Q: What does GAM give for the (001) surface of Ti5WRu6 in Immm (6.5 Å film) (remark: doubtful)?
A: The density of electronic states g(E) within roughly 0.2 eV on either side of the Fermi level is 0.836 states/eV per atom.

Q: What does r²SCAN give for the (11-20) surface of La2Pd2SiAs in P-6m2 (6.4 Å film)?
A: The density of electronic states g(E) within roughly 0.2 eV on either side of the Fermi level is 0.754 states/eV per atom.

Task: estimate the GGA-PBEsol result for a (001)-oriented VMo$_4$ surface in C2/m, #12 (10.7 Å film).
Answer: density of electronic states g(E) within roughly 0.2 eV on either side of the Fermi level 0.755 states/eV per atom

Q: What does rev-vdW-DF2 give for Nb$_4$Mo$_3$Cr in P4/mmm, #123?
A: The density of electronic states g(E) within roughly 0.2 eV on either side of the Fermi level is 0.697 states/eV per atom.

Task: estimate the HSE result for TiIr$_2$ in Cmmm, #65.
Answer: density of electronic states g(E) within roughly 0.2 eV on either side of the Fermi level 0.416 states/eV per atom

Task: estimate the HSEsol result for Sr2CaMg3 in P4/mmm.
Answer: density of electronic states g(E) within roughly 0.2 eV on either side of the Fermi level 0.752 states/eV per atom

Task: estimate the SCAN+rVV10 result for Fe$_3$Al$_5$ in P4/mmm, #123.
Answer: density of electronic states g(E) within roughly 0.2 eV on either side of the Fermi level 0.349 states/eV per atom

Q: What does r²SCAN give for Mg$_6$PtAg$_2$ in P-3m1, #164?
A: The density of electronic states g(E) within roughly 0.2 eV on either side of the Fermi level is 0.277 states/eV per atom.

Q: What does GGA-PBEsol give for the (110) surface of BaSrIn in F-43m (11.5 Å film)?
A: The density of electronic states g(E) within roughly 0.2 eV on either side of the Fermi level is 1.417 states/eV per atom.

Task: estimate the HSE result for a (010)-oriented Sc$_3$Mn$_2$PdGe$_3$ surface in Amm2, #38 (22.5 Å film) (remark: not the ground state).
Answer: density of electronic states g(E) within roughly 0.2 eV on either side of the Fermi level 0.298 states/eV per atom, spin polarization near the Fermi level 17.89 % and highest spin moment of any atom 4.130 Bohr magnetons

Task: estimate the HSE result for the (11-20) surface of Zr2AlC in R-3m (8.2 Å film).
Answer: density of electronic states g(E) within roughly 0.2 eV on either side of the Fermi level 0.505 states/eV per atom

Q: What does HSE give for a (10-10)-oriented film of Zr$_8$NO$_2$ (about 12 Å thick (on the ordered crystal's own axes))?
A: The density of electronic states g(E) within roughly 0.2 eV on either side of the Fermi level is 0.614 states/eV per atom.

Task: estimate the r²SCAN result for a (111)-oriented RuIr$_3$ surface in Pm-3m, #221 (8.8 Å film) (remark: doubtful).
Answer: density of electronic states g(E) within roughly 0.2 eV on either side of the Fermi level 1.071 states/eV per atom

Task: estimate the r²SCAN+D3(BJ) result for a (100)-oriented SrNbIr surface in P4/nmm, #129 (4.5 Å film).
Answer: density of electronic states g(E) within roughly 0.2 eV on either side of the Fermi level 1.268 states/eV per atom

Task: estimate the GGA-PBEsol result for a (11-20)-oriented Ta$_3$C$_2$ surface in R-3m, #166 (10.9 Å film).
Answer: density of electronic states g(E) within roughly 0.2 eV on either side of the Fermi level 0.533 states/eV per atom

Task: estimate the r²SCAN result for an atomically thin sheet of ZrReSe$_4$ in C2/m, #12 (1 layer) (remark: doubtful: the cells may differ in a second way, such as a distortion that only some of them made, so their differences needn't come from the stated change).
Answer: density of electronic states g(E) within roughly 0.2 eV on either side of the Fermi level 0.454 states/eV per atom

Task: estimate the GGA-PBEsol result for a (100)-oriented RuCo$_2$Cu surface in I-4m2, #119 (7.0 Å film).
Answer: density of electronic states g(E) within roughly 0.2 eV on either side of the Fermi level 1.472 states/eV per atom, spin polarization near the Fermi level -20.96 % and highest spin moment of any atom 1.779 Bohr magnetons

Task: estimate the optB88-vdW result for a (110)-oriented CuGeP$_2$ surface in I-42d, #122 (7.5 Å film).
Answer: density of electronic states g(E) within roughly 0.2 eV on either side of the Fermi level 0.356 states/eV per atom

Q: What does r²SCAN+D3(BJ)-ATM give for a (010)-oriented SrLaO$_4$ surface in Cm, #8 (6.1 Å film)?
A: The density of electronic states g(E) within roughly 0.2 eV on either side of the Fermi level is 1.230 states/eV per atom.

Q: What does HISS give for the (11-20) surface of Mo4InGeC2 in P-6m2 (7.8 Å film)?
A: The density of electronic states g(E) within roughly 0.2 eV on either side of the Fermi level is 0.387 states/eV per atom.

Task: estimate the HSE result for the (11-20) surface of Ti3MoAl2 in P-3m1 (8.9 Å film).
Answer: density of electronic states g(E) within roughly 0.2 eV on either side of the Fermi level 0.477 states/eV per atom

Task: estimate the rev-vdW-DF2 result for Pd$_5$SnSe$_2$ in I4/mmm, #139.
Answer: density of electronic states g(E) within roughly 0.2 eV on either side of the Fermi level 0.415 states/eV per atom

Q: What does HSE give for the (100) surface of ScAlGe in P4/nmm (3.9 Å film)?
A: The density of electronic states g(E) within roughly 0.2 eV on either side of the Fermi level is 0.613 states/eV per atom.

Task: estimate the r²SCAN result for a (110)-oriented Ca$_2$Cr$_3$O$_8$ surface in C2/m, #12 (5.1 Å film).
Answer: density of electronic states g(E) within roughly 0.2 eV on either side of the Fermi level 0.352 states/eV per atom, spin polarization near the Fermi level 100 % and highest spin moment of any atom 2.839 Bohr magnetons

Q: What does r²SCAN give for a (001)-oriented ZrPdSb surface in Pnma, #62 (4.0 Å film)?
A: The density of electronic states g(E) within roughly 0.2 eV on either side of the Fermi level is 1.105 states/eV per atom.

Task: estimate the HSE result for FeAl in Imma, #74.
Answer: density of electronic states g(E) within roughly 0.2 eV on either side of the Fermi level 0.380 states/eV per atom, spin polarization near the Fermi level -58.90 % and highest spin moment of any atom 2.787 Bohr magnetons
In experiments on FeAl (Pm-3m), the ordered moment is 0 μB (for Fe).

Q: What does HSE give for CoSn2 in I4/mcm?
A: The density of electronic states g(E) within roughly 0.2 eV on either side of the Fermi level is 0.299 states/eV per atom.

Task: estimate the GAM result for a (0001)-oriented Mg$_7$In$_2$ surface in P-31m, #162 (7.8 Å film).
Answer: density of electronic states g(E) within roughly 0.2 eV on either side of the Fermi level 0.524 states/eV per atom

Task: estimate the MS0 result for a (100)-oriented Nb$_2$Se surface in C2/m, #12 (20.8 Å film).
Answer: density of electronic states g(E) within roughly 0.2 eV on either side of the Fermi level 0.534 states/eV per atom

Task: estimate the r²SCAN result for the (110) surface of Sc5ZrAu4 in P4/mmm (4.7 Å film).
Answer: density of electronic states g(E) within roughly 0.2 eV on either side of the Fermi level 0.995 states/eV per atom

Q: What does TASK give for a (110)-oriented CrAl surface in Imma, #74 (8.6 Å film) (remark: doubtful)?
A: The density of electronic states g(E) within roughly 0.2 eV on either side of the Fermi level is 0.504 states/eV per atom, the spin polarization near the Fermi level is 20.84 % and the highest spin moment of any atom is 3.930 Bohr magnetons.

Q: What does LDA give for a (11-20)-oriented Ba$_4$Rh$_2$AuZn surface in P-6m2, #187 (4.5 Å film)?
A: The density of electronic states g(E) within roughly 0.2 eV on either side of the Fermi level is 0.808 states/eV per atom.